Computed values

Co2PtNi2Al5 in I4mm by mBEEF -> D(E) averaged from about 0.4 eV below to about 0.4 eV above EF 0.305 states/eV per atom, electron spin polarization in an energy window around EF 5.75 %, largest single-site spin moment (m_max) 1.113 μ_B
Zn3Hg3Se5Te in C2/m by MS1 -> computed band gap Eg 0.00 eV
monoclinic Mn1 O4 Zr1 in P2₁/c, no. 14, at 3 gigapascals by r²SCAN (remark: doubtful) -> directional harmonic mean hole mass ⟨1/mh*⟩⁻¹ 2.596 m₀
rhombohedral Gd1 H1 O1 in R3̄m, no. 166, (0001) plane strained biaxially by +1.5% by PBEsol+SOC -> magnetic moment 2.32 μ_B/atom
tetragonal Co2 Ge1 Mg2 in P4/mbm, no. 127 by PBEsol+DMFT -> computed band gap Eg 0.00 eV
trigonal Ir1 Ni1 Pt1 in P3m1, no. 156 by vdW-DF-C09 (remark: doubtful: it includes the strain energy of another functional's geometry) -> E_f 0.08 eV/atom
trigonal Li4 Na2 O6 U1 in P3̄m1, no. 164 by r²SCAN -> directional harmonic mean hole mass ⟨1/mh*⟩⁻¹ 3.197 m₀
monoclinic C₈H₁₂ in C2/c, no. 15, at 6 gigapascals by rVV10 -> directional harmonic mean hole mass ⟨1/mh*⟩⁻¹ 4.188 m₀
trigonal S5 Se2 Te1 Zn8 in P3m1, no. 156 by HSE06 -> computed Eg^dir 1.115 eV
monoclinic Mg6 Se1 Te5 in C2/m, no. 12, applied [001]–[010] shear of +2.4% by HSE06 -> computed band gap Eg 1.06 eV
tetragonal ordered LuSe₀.₈S₀.₂ in I4/mmm, no. 139 by WC (remark: doubtful: it includes the strain energy of another functional's geometry) -> E_f -1.72 eV/atom
cubic C4 Ta1 Zr3 in Pm3̄m, no. 221 by PBEsol -> E_f -0.89 eV/atom
tetragonal O1 Ti2 Zr2 in P4/mmm, no. 123, (110) plane strained biaxially by +0.8% by PBEsol -> D(E) averaged from about 0.2 eV below to about 0.2 eV above EF 1.081 states/eV per atom, total energy per atom referenced to zero strain 1.399 meV atom⁻¹, mean in-plane stress σ∥ (positive = tensile) 1.950 GPa
tetragonal Fe2 O9 Sr3 Ti1 in P4/mmm, no. 123, uniaxial strain ε = +1.6% along [110] by TASK -> magnetic moment 0.53 μ_B/atom
tetragonal In4 Ir1 Zr5 in P4/mmm, no. 123 by PBEsol -> E_f -0.48 eV/atom
monoclinic Al2 B1 N4 Sc1 in P2/m, no. 10 by MS0 -> cell volume per atom 8.8 Å^3/atom
monoclinic ordered NbSe₀.₇₅S₁.₂₅ in Cm, no. 8, Cm chemical order, 58% hetero-pairs by r2SCAN+D3(BJ) -> D(E) averaged from about 0.4 eV below to about 0.4 eV above EF 0.518 states/eV per atom
orthorhombic Co1 Sc2 Ta1 in Imm2, no. 44, (010) plane strained biaxially by +2% by HSE06 -> D(E) averaged from about 0.2 eV below to about 0.2 eV above EF 0.454 states/eV per atom, average band velocity magnitude at EF 4.554 10⁵ m/s, total energy per atom referenced to zero strain 11.84 meV atom⁻¹, mean in-plane stress σ∥ (positive = tensile) 4.966 GPa
YScO4 in Cm, +0.5% biaxial strain in the (001) plane by HSE06 -> computed band gap Eg 5.41 eV
CsF in Fm-3m, on the lattice of TlF by r²SCAN -> directional harmonic mean hole mass ⟨1/mh*⟩⁻¹ 1.314 m₀
Rh5Zn4Al in P4/mmm by PBEsol -> E_f -0.54 eV/atom
Ni3Au4 in I4/mmm, +2.4% uniaxial strain along [100], other dimensions held by PBEsol -> magnetic moment 0.14 μ_B/atom
cubic Ca8 Co1 in Fm3̄m, no. 225, uniaxial strain ε = +1.5% along [110] by HSE12s -> computed band gap Eg 0.00 eV
orthorhombic C1 Ge3 Si2 Ta2 in Cmm2, no. 35 by HSE06 -> computed band gap Eg 0.00 eV
Mo3Co3Pt2 in Pmm2 by HSE06 -> D(E) averaged from about 0.2 eV below to about 0.2 eV above EF 0.538 states/eV per atom, electron spin polarization in an energy window around EF -14.31 %, largest single-site spin moment (m_max) 2.267 μ_B
triclinic H1 Li2 P1 S4 in P1, no. 1, uniaxial strain ε = -2% along [100] by PET-MAD-S 1.6+D3(BJ) (machine-learned potential) -> cell volume per atom 18.2 Å^3/atom
tetragonal Al3 Fe2 in I4/mmm, no. 139 by PBEsol -> cell volume per atom 12.1 Å^3/atom
hexagonal Ag3 Pd1 in P6₃/mmc, no. 194 by PBEsol -> D(E) averaged from about 0.2 eV below to about 0.2 eV above EF 0.293 states/eV per atom
tetragonal Bi2 Ni1 Ru1 Ti2 in I4̄2d, no. 122, fixed Zr₂RuNiBi₂ cell by PBEsol -> arithmetic mean of the Voigt and Reuss shear moduli 38.83 GPa, Young's modulus E in the Hill approximation 101.2 GPa, second-order elastic constant C11 148.0 GPa, second-order elastic constant C12 53.98 GPa, second-order elastic constant C13 55.18 GPa
trigonal Al3 As2 B3 N4 in P3m1, no. 156 by r²SCAN -> D(E) averaged from about 0.4 eV below to about 0.4 eV above EF 0.106 states/eV per atom
scheelite-type CaMoO4 in I41/a by HISS -> computed Eg^dir 5.370 eV [observed: band gap = 3.87 eV (powder, optical band gap)]
rhombohedral Ba2 Rh2 Zn1 in R3̄m, no. 166, (101̄0) plane strained biaxially by +0.8% by PBEsol -> lattice strain perpendicular to the (101̄0) planes -0.243 %